DFT results

At the rev-vdW-DF2 level, B$_5$InN$_3$P$_3$ (P3m1, trigonal) shows a volume of 10.2 Å³ per atom.
Experimentally, CuInS2 (I-42d) at ambient pressure has a volume of 21.20 Å³/atom (diffraction). According to r2SCAN+D4, CuAu-type CuInS$_2$ (at 2 GPa) has a volume of 20.5 Å³ per atom.